At the DFT (PBEsol) level, rhombohedral CoNi3Si4 (R3) (-1.5% isotropic strain within the (0001) plane) shows a V/N of 10.8 Å³ per atom.
At the rev-vdW-DF2 level, monoclinic SnPt3Se8 (C2/m) (+2% isotropic strain within the (100) plane) shows a calculated band gap of 0.00 eV.
At the DFT-LDA level, monoclinic CdSn5O6 (Pm) shows an average electron effective mass of 0.52 m0.
At the rSCAN level, C15 ZrCo2 (Fd-3m) (spins alternating (001) planes) shows a calculated band gap of 0.00 eV.
According to DFT (r2SCAN), cubic Li3SbS4 (I-43m) has a formation energy of -0.86 eV/atom.
According to DFT-LDA, ScCu2GaO4 (P-3m1) (+1.6% uniaxial strain along [0001]) has a calculated band gap of 0.86 eV.
According to DFT (r2SCAN), L21 NbRu2Al (under 1.5 GPa) has a V/N of 14.5 Å³ per atom. Experiment gives NbRu2Al (Fm-3m) at ambient pressure a volume of 14.43 Å³/atom (diffraction).
At the DFT-LDA level, monoclinic CuTe2Br (P2_1/c) shows a calculated band gap of 0.62 eV. Experimentally, CuTe2Br (P21/c) has an optical gap of 1.2 eV (single crystal, 298 K, spectral reflectance).
At the HSE06@PBE level, a sheet of HgSbSeS2 shows a VBM depth below vacuum of 6.38 eV.
According to PET-OMAD-S (machine-learned potential), HfWO5 (Pmn21) (at 6 GPa) has a V/N of 13.6 Å³ per atom.
At the MACE-MPA-0 (machine-learned potential) level, rhombohedral CaMgOS (R3m) shows an elastic stiffness c11 of 53.84 GPa, an elastic stiffness c12 of 140.5 GPa, an elastic stiffness c13 of 49.73 GPa, an elastic stiffness c33 of 159.2 GPa and an elastic stiffness c44 of 30.34 GPa.
According to PW91, HgGa2S4 (Ama2) has an average electron effective mass of 0.21 m0.